DFT results

La3H3I2ClBr3 in Cm by r2SCAN+D3(BJ) (remark: without LO-TO splitting) -> maximum zone-center phonon frequency (no LO-TO splitting) 1049 cm^-1
MgSc2Cd in P4/mmm by DFT-LDA -> density of electronic states g(E) within roughly 0.2 eV on either side of the Fermi level 1.092 states/eV per atom, average vF 2.302 10⁵ m/s
RuSi (ruthenium monosilicide) in C2/m by GAM -> density of electronic states g(E) within roughly 0.2 eV on either side of the Fermi level 0.654 states/eV per atom, average vF 3.313 10⁵ m/s
Hg3Zn2S5 in R3m, on the lattice of Hg3Zn2Se5 by HSE -> calculated smallest direct gap 0.762 eV
ScHf2Ir3 in P4/mmm by r2SCAN+SOC -> mean atomic volume 17 A^3/atom
RuAl7 in Fmmm by HSE (remark: doubtful: it includes the strain energy of another functional's geometry) -> heat of formation -0.3 eV/atom
AgTi4SnC2 in P-6m2 by HSE (remark: doubtful: it includes the strain energy of another functional's geometry) -> heat of formation -0.7 eV/atom
Mg2Zn2Se3Te in Cm by GGA-PBEsol -> heat of formation -0.8 eV/atom
Zr2Co in I4/mcm by r²SCAN -> crystallographic density Dx 7.267 g/cc, average nearest-neighbor distance 2.708 Å, a 6.296 Å, unit-cell edge length c 5.566 Å, avg. NN distance at the Zr site (15 neighbors) 3.165 Å; vs measured: a = 6.367, c = 5.513 Å (CuAl2 type)
Al3BP3As in Pmm2, -1% equibiaxial strain in (001) by r²SCAN -> strain energy per atom 1.969 meV per atom, average in-plane stress (tensile positive) -1.699 GPa
BaSr3S4 in Cmmm by r²SCAN -> hole effective mass mh* harmonically averaged over directions 0.583 mₑ
Sr2Ca2Mg2AsP3 in Cm, shear strain of +1.5% between the [001] and [010] directions by MACE-MPA-0 (machine-learned potential) -> wavenumber of the lowest-lying optical phonon at the Brillouin zone centre (negative if imaginary) 70.19 cm^-1
Sc4SSe3Te2 in R3m by r²SCAN -> electron band mass 0.71 mₑ
CsLiSe in P4/nmm by mTASK (remark: doubtful) -> hole effective mass mh* harmonically averaged over directions 1.266 mₑ
SnNb2O6 in C2/c by PET-OMAD-S (machine-learned potential) -> wavenumber of the lowest-lying optical phonon at the Brillouin zone centre (negative if imaginary) 61.82 cm^-1
AgInSn in Amm2 by PET-OMat-S (machine-learned potential) (remark: doubtful: it relaxed to a cell whose proportions differ from the given one's by over 8%) -> bulk elastic modulus 46 GPa
SrHfAu2 in P4/mmm, with the lattice vectors of SrHfPd2 by r²SCAN -> density of electronic states g(E) within roughly 0.2 eV on either side of the Fermi level 0.682 states/eV per atom
YRhP in P-62m by PBEsol+DMFT -> calculated electronic band gap 0.0 eV
ScGeTe3 in P-31m, with the lattice vectors of ScSiTe3 by r2SCAN+D3(BJ) -> average nearest-neighbor distance 2.609 Å, avg. NN distance at the Ge site (4 neighbors) 2.524 Å
BaSr2O3 in P-3m1 by LDA (VWN) (remark: doubtful) -> hole effective mass mh* harmonically averaged over directions 1.191 mₑ
TaAl5 in P4/mmm by HSE -> calculated electronic band gap 0.0 eV
RhPd3 in I4/mmm by r²SCAN -> mean atomic volume 15 A^3/atom
Sc4PSe3 in Pm-3m, -1% equibiaxial strain in (111) by TM -> mean atomic volume 19 A^3/atom
pyrite iron disulphide in Pa-3, under an applied pressure of 10 GPa by HSE -> calculated electronic band gap 2.1 eV
AlIn5SbAs5 in P1 by MACE-MPA-0 (machine-learned potential) -> aggregate compressional wave velocity VP 3.571 km/s, isotropic aggregate VS 1.840 km/s, elastic Debye temperature θD 197.6 K
Mg3BN3 (magnesium boronitride) in P63/m, under an applied pressure of 6 GPa by r²SCAN -> wavenumber of the lowest-lying optical phonon at the Brillouin zone centre (negative if imaginary) 255.7 cm^-1, κl,avg (300 K) 21.29 W m-1 K-1, basal-plane (⊥ c) lattice thermal conductivity at T = 300 K 20.73 W m-1 K-1, κL,c(300 K) 22.41 W m-1 K-1, mean phonon thermal conductivity κph at 300 K, excluding phonon-isotope scattering 22.12 W m-1 K-1
NiPt3Cu8 in P-3m1 by PBEsol+SOC -> density of electronic states g(E) within roughly 0.4 eV on either side of the Fermi level 0.458 states/eV per atom
ZrGeO4 in I41/a, +1.6% biaxial strain in the (100) plane by r²SCAN -> mean atomic volume 11 A^3/atom; vs measured: unstrained ZrGeO4 (I41/a): volume = 10.41 Å³/atom (diffraction)
NbReMo2Se8 in Pmm2, +1.5% equibiaxial strain in (010) by rVV10 -> wavenumber of the lowest-lying optical phonon at the Brillouin zone centre (negative if imaginary) 22.77 cm^-1
V2Fe in P-3m1, at 7.5 GPa by GGA-PBEsol (remark: without LO-TO splitting) -> maximum zone-center phonon frequency (no LO-TO splitting) 332 cm^-1
1T-TaS2 in P-3m1 by optB88-vdW -> mean atomic volume 20 A^3/atom; vs measured: TaS2 (Fmm2): volume = 35.06 Å³/atom (diffraction)
Co2GaGe2 in P-3m1 by PET-OMat-S (machine-learned potential) -> wavenumber of the lowest-lying optical phonon at the Brillouin zone centre (negative if imaginary) 132.1 cm^-1